First-principles data

compound; space group; case; experiment; theory; remark; result
A15 V3Ga; Pm-3n; -; -; DFT (PBE); doubtful; magnetic moment 0.10 μB per atom
HgZn3Te4; P3m1; -; -; DFT (PBEsol); -; enthalpy of formation -0.32 eV atom⁻¹
ellisite (Tl3AsS3); R3m; at 4 GPa; Tl3AsS3 (R3m) at ambient pressure: volume = 26.41 Å³/atom (diffraction); r2SCAN meta-GGA; -; mean atomic volume 24.3 Å³/atom
cubic Si4Ge3C; P-43m; +3% biaxial strain in the (111) plane, other dimensions held; -; DFT (PBEsol); -; "strain energy 23.28 meV/atom; mean biaxial stress (tension positive) 6.542 GPa"
hexagonal TiSe; P63/mmc; +1.2% biaxial strain in the (0001) plane; -; SevenNet-l3i5 (machine-learned potential); -; wavenumber of the lowest-lying optical phonon at the Brillouin zone centre (negative if imaginary) 152.3 cm^-1
cubic SiPb; F-43m; -; -; DFT (PBEsol); -; bulk modulus 47 GPa
Al3CuS3Te2; P-62m; -; -; PET-OMAD-S (machine-learned potential); -; wavenumber of the lowest-lying optical phonon at the Brillouin zone centre (negative if imaginary) -53.29 cm^-1
orthorhombic WMo3N2; Imm2; +0.8% biaxial strain in the (100) plane; -; PET-OMat-S (machine-learned potential); -; "strain energy 3.206 meV/atom; mean biaxial stress (tension positive) 5.061 GPa"
tetragonal CdSnO2; P4/nmm; at 2 GPa; -; GLLB-SC; -; electron effective mass 0.58 m₀
rhombohedral SrHfO3; R3m; at 10 GPa; SrHfO3 (cubic perovskite, Pm-3m) at ambient pressure: band gap = 6.1 eV; rSCAN; -; calculated band-gap energy 4.45 eV
orthorhombic ScBa2Cu3O7; Pmmm; -; -; MACE-MPA-0 (machine-learned potential); -; mean atomic volume 13.4 Å³/atom
B2 WMo; -; +1.5% biaxial strain in the (001) plane; -; EAM (force field); -; wavenumber of the lowest-lying optical phonon at the Brillouin zone centre (negative if imaginary) 184.1 cm^-1
Nb2WMoS8; Pmm2; on the lattice of Nb2WMoSe8; -; DFT-LDA; doubtful: the average over energy may be far from the value at the Fermi level itself, and can even change the other way; D(E) averaged from about 0.4 eV below to about 0.4 eV above EF 0.424 states/eV per atom
W3MoGeSi7; Imm2; -; -; DFT (PBEsol); -; "unit-cell edge length a 4.551 Å; b-axis length 9.104 Å; c-axis lattice parameter 7.867 Å; mass density 9.341 g/cm^3; mean NN distance 2.588 Å"
ReNiP; Pnma; -; -; DFT (PBEsol); doubtful: it includes the strain energy of another functional's geometry; enthalpy of formation -0.33 eV atom⁻¹
Ti2InC MAX phase; -; -; -; WC; -; enthalpy of formation -0.78 eV atom⁻¹